Calculated properties

α-LiFeO2-type InLiO2; DFT-PBEsol; a: 4.339 Å; unit-cell parameter c: 9.269 Å; mass per unit volume: 5.852 g/cm3; average distance from each atom to its closest neighbor: 2.174 Å [experiment: a = 4.312, c = 9.342 Å (single crystal, diffraction)]